DFT-PBE predicts that Ti2CSn MAX phase (P63/mmc) has a DOS within ~0.2 eV of E_F of 0.472 states/eV per atom. PET-OMAD-S (machine-learned potential) gives Ga3BP4 (P-43m) a longitudinal wave velocity of the polycrystalline aggregate of 6.418 km/s, a v_t (polycrystal) of 3.615 km/s and a Debye temperature from elastic constants of 460.1 K. MACE-MPA-0 (machine-learned potential) predicts that CoCu₂Ti (No. 99) has a bulk modulus B_0 of 158 GPa. DFT-PBEsol gives cubic zinc indium sulfide a volume per atom of 21 Å^3/atom. Experimentally, it has a volume of 21.21 Å³/atom (diffraction). revPBE predicts that WC-type NbN (P-6m2) (+1% biaxial strain in the (11-20) plane) has a DOS within ~0.2 eV of E_F of 0.104 states/eV per atom, an elastic strain energy of 4.427 meV atom⁻¹ and a mean in-plane stress σ_∥ (positive = tensile) of 6.617 GPa. DFT-PBE gives fcc La (Fm-3m) (+1% biaxial strain in the (001) plane) (remark: doubtful) an elastic strain energy of 0.785 meV atom⁻¹. DFT-PBE gives Al3In (Pm-3m) a volume per atom of 19 Å^3/atom. PET-OMAD-S (machine-learned potential) predicts that ordered Hf₀.₅Zr₀.₅TiN (No. 38) has a volume per atom of 14 Å^3/atom. DFT-PBEsol gives ordered Hf₀.₅Ti₀.₅GeSi (No. 22) an enthalpy of formation of -0.6 eV per atom. DFT-HSE06 gives GaIn₂P₃ (No. 156) a computed minimum direct band gap of 1.443 eV. DFT-r2SCAN predicts that antifluorite rubidium sulfide (+2.25% uniaxial strain along [001]) has an electron band mass of 0.36 m_0. DFT-PBEsol gives BaCu₂Se₂ (No. 139) a softest optical mode frequency at q = 0 (negative if unstable) of 50.50 1/cm.